Simulation summary

According to DFT (PBEsol), the (010) surface of CrNiP [Pnma] (7.0 Å film) (remark: not the ground state) has a calculated band gap of 0.00 eV.

According to HISS, a (10-10)-oriented Sc2ZnAl3 surface [P6_3/mmc] (film 4.6 angstroms in thickness) (remark: doubtful) has a N(E) within ~0.2 eV of EF of 0.727 states/eV per atom.

According to SevenNet-l3i5+D3(BJ) (machine-learned potential), a neutral Lu-on-Sc antisite in a sheet of LuScS2Br2 (36-atom cell, from the pure elements) has an energy of formation of -0.47 eV.

According to r²SCAN+rVV10, Ru substituting for Rh in Mg5RhAg [P4/mmm] (1 in 4) has a substitution energy E_sub of 1.43 eV.

According to DFT (LDA), substitutional Te on the At site in BiSAt [P2_1/m] (sublattice concentration 1/8) (remark: doubtful) has a total magnetization of the cell of 0.001 μB and a largest local spin magnetic moment μ_spin of 0.000 μB.

At the DFT (LDA) level, a (0 1 0)-oriented Ru3Ga2Al surface [Cmmm] (film 12.7 angstroms in thickness) (remark: doubtful: it includes the strain energy of another functional's geometry) shows a surface energy γ of 2.20 J m-2.

At the DFT (r2SCAN) level, a (10-11)-oriented RuIr3 surface [P6_3/mmc] (film 9.6 angstroms in thickness) shows a N(E) within ~0.2 eV of EF of 1.125 states/eV per atom.

At the DFT (r2SCAN) level, TiAl8 [I4/mmm] shows a N(E) within ~0.2 eV of EF of 0.526 states/eV per atom.

At the DFT (r2SCAN) level, substitutional Ni on the Cu site in theta-CuGa2 [P4/mmm] (sublattice concentration 1/8) shows a lattice parameter along the a axis of 2.813 Å, a lattice parameter c of 5.718 Å, a mean dopant-site bond length (CN = 12) of 2.624 Å and an atomic volume change ΔΩ/Ω0 of -0.825 %.

According to PET-OMat-S (machine-learned potential), Hf5Zn [Cmmm] has a formation energy from the elements of -0.02 eV per atom.

At the hybrid DFT (HSE06) level, a neutral C-site vacancy in LiScC2O6 [R-3] (supercell size: 30 atoms) shows a calculated largest energy gap near the Fermi level of 2.752 eV, a calculated energy gap between occupied and unoccupied states of 2.675 eV, a total magnetization of the cell of 2 μB and a largest local spin magnetic moment μ_spin of 0.660 μB.

According to r²SCAN+rVV10, substitutional Pt on the Ta site in Ta2O5 [Pmmn] (x_Pt = 12.5%) (remark: doubtful: the moment doesn't fit the electron count, so bands are partly filled on this k-mesh) has a calculated largest energy gap near the Fermi level of 1.218 eV and a calculated energy gap between occupied and unoccupied states of 0.000 eV. In experiments on undoped Ta2O5 (Amm2), the band gap is 4.0 eV (powder, diffuse reflectance).

According to mTASK, a neutral Tl-site vacancy in Pt5TlAs [P4/mmm] (supercell size: 28 atoms) has a N(E) within ~0.4 eV of EF of 0.432 states/eV per atom.

According to DFT (LDA), a (0 0 1)-oriented rock-salt NpSe surface (film 11.4 angstroms in thickness) has a work function φ of 3.34 eV.

At the DFT (PBEsol) level, a neutral Se-site vacancy in Pd2SnSe3 [P-3] (supercell size: 36 atoms) shows a N(E) within ~0.4 eV of EF of 0.452 states/eV per atom.

At the DFT (r2SCAN) level, Nb2RhAu2 [Immm] shows a lattice parameter along the a axis of 2.862 Å, a unit-cell parameter b of 4.042 Å, a lattice parameter c of 14.36 Å, a mass density of 13.65 g cm⁻³, a nearest-neighbor distance averaged over all atoms of 2.778 Å and a minimum nearest-neighbour distance of 2.701 Å.

According to HISS, Sc8Si3Te4Se [R-3m] has a N(E) within ~0.4 eV of EF of 0.257 states/eV per atom.

According to r²SCAN+D3(BJ), LiH3SO [C2/m] (remark: doubtful: the cell and its end members may not have kept one structure) has an E_mix (ref. LiH3O2 and LiH3S2, both C2/m) of 77.76 meV/atom.

At the DD-r²SCANH level, a neutral In-on-P antisite defect (site 1 of 4) in InAl3P4 [Pm] (supercell size: 32 atoms) shows a calculated energy gap between occupied and unoccupied states of 0.867 eV, a total magnetization of the cell of 2 μB and a largest local spin magnetic moment μ_spin of 0.253 μB.

At the BEEF-vdW level, substitutional Zn on the In site (site 2 of 4) in Ni6CuIn5 [P-6m2] (sublattice concentration 1/15) shows a substitution energy E_sub of -0.04 eV.

At the EV93 level, a (1 1 0)-oriented Ti3Se4 surface [C2/m] (film 16.6 angstroms in thickness) shows a N(E) within ~0.2 eV of EF of 0.799 states/eV per atom.

According to hybrid DFT (HSE06), a (0 0 1)-oriented CrB-type MnB surface (film 13.2 angstroms in thickness) has a N(E) within ~0.2 eV of EF of 0.222 states/eV per atom, a spin polarisation near the Fermi level of -10.76 % and a largest local spin magnetic moment μ_spin of 3.491 μB.

According to TASK, S substituting for Te in a sheet of Zr3Se4Te2 (25% S) has an IP of 5.47 eV.

At the WC level, a (0 0 1)-oriented Au3Ag2In2 surface [P-1] (film 6.6 angstroms in thickness) (remark: doubtful: it includes the strain energy of another functional's geometry) shows a surface energy γ of 1.09 J m-2.